Computed values

iron thiochromite (space group Fd-3m, #227), uniaxially strained by -1.2% along [110] by HSE06 -> net magnetization 0.29 Bohr magnetons per atom; vs measured: unstrained FeCr2S4 (spinel, Fd-3m): saturation moment per atom = 0.214 μB
PdFe (space group Pm-3m) by PBE (remark: not the ground state) -> net magnetization 1.74 Bohr magnetons per atom; vs measured: Fe0.5Pd0.5 (alloy, Fm-3m): saturation moment per atom = 1.604 μB
γ′-tetracobalt nitride, at the lattice parameters of Mn4N by PW91 -> net magnetization 1.24 Bohr magnetons per atom
CoPd (space group C2/m), +1% biaxial strain in the (100) plane, other dimensions held by PBE -> net magnetization 1.11 Bohr magnetons per atom; vs measured: unstrained CoPd (Fm-3m): saturation moment per atom = 1.16 μB (extrapolated to 0 K and infinite field, magnetic induction)
CsV2F7 (space group C2/c) by r2SCAN -> net magnetization 0.40 Bohr magnetons per atom
D022 Pt3V, uniaxially strained by -1% along [110] by PBE -> net magnetization 0.14 Bohr magnetons per atom; vs measured: unstrained Pt3V (I4/mmm): saturation moment per atom = 0.025 μB (4.2 K, high-field magnetization to 150 kOe)
Ni2PdPt (space group P4mm, #99) by PBE -> net magnetization 0.49 Bohr magnetons per atom
CoFe (space group Cmmm, #65), uniaxially strained by +1% along [001] by PBEsol (remark: doubtful) -> net magnetization 2.13 Bohr magnetons per atom; vs measured: unstrained CoFe (phase not stated): saturation moment per atom = 2.4 μB (293 K)
CoK3O4Pd (space group Cmcm, #63) by PBE+U -> net magnetization 0.00 Bohr magnetons per atom
FeRuV2 (space group P4/mmm, #123) by r2SCAN -> net magnetization 0.31 Bohr magnetons per atom
titanium monoaluminide (space group P-6m2, #187) by PBE (remark: doubtful) -> net magnetization 0.05 Bohr magnetons per atom
Co3SeSi2S (space group R3m) by PBE -> net magnetization 0.11 Bohr magnetons per atom
Sr2Ca2Mn3F14 (space group P-62m) by PBE+U -> net magnetization 0.24 Bohr magnetons per atom
CMnSV (space group P3m1, #156), (0001) in-plane biaxial strain of -1.2% by PBE -> net magnetization 0.42 Bohr magnetons per atom
Co3Fe (space group Pm-3m) by WC -> net magnetization 1.81 Bohr magnetons per atom
CsF6RbV (space group Cmcm, #63) by PBE+U -> net magnetization 0.11 Bohr magnetons per atom
CoTi (space group Pm-3m, #221) by optB86b-vdW -> net magnetization 0.30 Bohr magnetons per atom
FePt (space group R-3m) by PBEsol -> net magnetization 1.57 Bohr magnetons per atom; vs measured: FePt (L1_0, P4/mmm): saturation moment per atom = 1.7 μB (approximate value, magnetometry)
CoCu2 (space group C2/m, #12) by PBE -> net magnetization 0.54 Bohr magnetons per atom
CuMnSb (space group I-4m2) by rev-vdW-DF2 -> net magnetization 0.00 Bohr magnetons per atom
beta-FeB (space group Pnma) by revPBE -> net magnetization 0.62 Bohr magnetons per atom; vs measured: saturation moment per atom = 0.56 μB (FeB type, bulk magnetic measurements)
Sr2TiMnO6 (space group P4/mmm), -1% uniaxial strain along [100] by LAK (remark: not the ground state) -> net magnetization 0.30 Bohr magnetons per atom
Fe2Pd3Pt3 (space group P4mm, #99), (001) in-plane biaxial strain of +2.4% by TPSS -> net magnetization 1.05 Bohr magnetons per atom
Co2InNi (space group I4/mmm, #139), (001) in-plane biaxial strain of +1.2% by rVV10 -> net magnetization 0.77 Bohr magnetons per atom
AlFePtRh (space group Pmmm, #47), P = 3 GPa by PBEsol -> net magnetization 0.94 Bohr magnetons per atom
Al2FeLa3O9 (space group P4/mmm, #123), (110) in-plane biaxial strain of +1% by PBEsol -> net magnetization 0.16 Bohr magnetons per atom
CSiSnTi (space group Pmm2, #25) by rev-vdW-DF2 -> net magnetization 0.27 Bohr magnetons per atom
AlBi2O6Ru (space group C2/m, #12) by WC -> net magnetization 0.08 Bohr magnetons per atom
Co2PdNi4 (space group R-3m), +1.2% biaxial strain in the (0001) plane by PBE -> net magnetization 0.91 Bohr magnetons per atom
Hf3Se10V2 (space group P-3m1, #164), (0001) in-plane biaxial strain of +1.5% by PBE+D3(BJ) (remark: doubtful) -> net magnetization 0.15 Bohr magnetons per atom
tetranickel nitride (space group Pm-3m, #221) by WC -> net magnetization 0.30 Bohr magnetons per atom
Fe2MnNi5Pd4 (space group Pmm2, #25), (100) in-plane biaxial strain of +2.4% by WC -> net magnetization 1.17 Bohr magnetons per atom